Simulation summary

Formula & Space group & System & measured & Theory & Remark & Result \\
\hline
MgNi4PbSi2 & P-6m2, no. 187 & - & - & SevenNet-0 (machine-learned potential) & doubtful: it relaxed to a cell whose proportions differ from the given one's by over 8% & ΔEf -0.33 eV atom⁻¹ \\
Sn & I4/mmm, no. 139 & - & Sn (I41/amd): volume = 27.06 Å³/atom (298 K, diffraction) & PBE & - & atomic volume 39.0 A^3/atom \\
Li2VNbO6 & R-3, no. 148 & on the lattice of Li2TaNbO6 & - & HSE06 & - & calculated min. direct gap 2.368 eV \\
BaPbSn2O6 & P4/mmm, no. 123 & +1% uniaxial strain along [001], other dimensions held & - & SevenNet-0 (machine-learned potential) & - & ΔE vs. the undeformed cell 1.126 meV per atom; tension-positive uniaxial stress 2.471 GPa \\
GaBP2 & P-4m2, no. 115 & - & - & PBE & - & lattice constant a 3.509 Å; lattice parameter c 10.33 Å; ρ 3.720 g cm⁻³; average nearest-neighbor distance ⟨dNN⟩ 2.149 Å \\
Bi2PtSnO6 & R-3, no. 148 & - & - & PBE & doubtful: it relaxed to a cell whose proportions differ from the given one's by over 8% & atomic volume 16.6 A^3/atom \\
Ga2NP & P3m1, no. 156 & - & - & PBE & - & ρ 4.743 g cm⁻³; average nearest-neighbor distance ⟨dNN⟩ 2.090 Å; lattice constant a 3.554 Å; lattice parameter c 5.901 Å; average distance from the Ga site to its first coordination shell 2.089 Å \\
Co3Ni4Al4 & P3m1, no. 156 & - & - & MACE-MPA-0 (machine-learned potential) & - & softest optical mode frequency at q = 0 (negative if unstable) 77.49 cm^-1 \\
PbCdS2 & R-3m & - & - & r²SCAN & doubtful: it includes the strain energy of another functional's geometry & ΔEf -0.69 eV atom⁻¹ \\
ZrTi3O8 & P2/m, no. 10 & -3% biaxial strain in the (010) plane, other dimensions held & - & PBEsol & - & εs 178.9 \\
Pd3Ga2Sn2 & Cm, no. 8 & - & - & PBE & - & ΔEf -0.44 eV atom⁻¹ \\
ZrTi3N4 & C2/m, no. 12 & - & - & LDA & - & average DOS within approximately ±0.2 eV of the Fermi level 0.391 states/eV per atom \\
Ba2TiSnO6 & P4/mmm & -3% biaxial strain in the (110) plane & - & LDA & - & (110) out-of-plane strain 1.998 % \\
MnPS3 & - & freestanding sheet, +1.5% biaxial strain in its plane & - & r²SCAN & - & highest spin magnetic moment among all atomic sites 4.346 μ_B \\
GaCrO3 & R3c, no. 161 & - & - & PBE+U & - & calculated band gap 2.52 eV \\
Sr2HfTiO6 & I4/m & - & - & PBE & - & softest optical mode frequency at q = 0 (negative if unstable) -35.89 cm^-1 \\
Sr3SnZr2O9 & Cmmm, no. 65 & at 12 GPa & - & revTPSS & - & calculated band gap 4.13 eV \\
Y4Sb2O & I4/mmm & - & - & MACE-MPA-0 (machine-learned potential) & - & bulk modulus K 77 GPa \\
SnSSe & - & sheet & - & PBE & - & calculated min. direct gap 1.359 eV \\
Ca2AsH & P-6m2, no. 187 & at 6 GPa & - & HSE06@PBE & - & calculated band gap 2.18 eV \\
MgSnO2 & P4mm, no. 99 & - & - & revPBE+D3(BJ) & - & calculated min. direct gap 2.018 eV \\
FeCoGa2 & P4/mmm, no. 123 & -1.2% uniaxial strain along [110] & - & PBEsol & - & calculated band gap 0.00 eV \\
WGeSi & I4mm & -3.6% uniaxial strain along [110] & - & PET-OMat-S (machine-learned potential) & - & atomic volume 14.2 A^3/atom \\
GaInSb2 & P3m1, no. 156 & - & - & PBE+D3(BJ) & - & atomic volume 31.7 A^3/atom \\
Al4PAs2Sb & P3m1, no. 156 & - & - & revPBE+D3(BJ) & - & orientationally averaged effective hole mass (harmonic average) 0.277 mₑ \\
Hf3Ti5N8 & Pmmm, no. 47 & +0.8% uniaxial strain along [100] & - & PBE & - & average DOS within approximately ±0.4 eV of the Fermi level 0.426 states/eV per atom; ΔE vs. the undeformed cell 1.079 meV per atom; tension-positive uniaxial stress 4.263 GPa \\
VI2 & P-3m1 & - & - & r²SCANh & - & highest spin magnetic moment among all atomic sites 2.684 μ_B \\
monoclinic ZrO2 & - & +0.75% uniaxial strain along [010] & unstrained ZrO2 (P21/c): volume = 11.70 Å³/atom (diffraction) & PBEsol & - & atomic volume 11.6 A^3/atom \\
ZrNbWC3 & P3m1 & - & - & PBEsol & - & average DOS within approximately ±0.2 eV of the Fermi level 0.350 states/eV per atom \\
Sr2LaRuO6 & R-3 & -1.5% biaxial strain in the (11-20) plane & - & PBE & doubtful & effective mass of electrons 0.82 mₑ \\
Al5GaN6 & P3m1 & - & - & PBEsol & - & atomic volume 10.6 A^3/atom \\
CsSrI3 & Pm-3m, no. 221 & - & - & PBE+D3 & - & effective mass of electrons 0.34 mₑ \\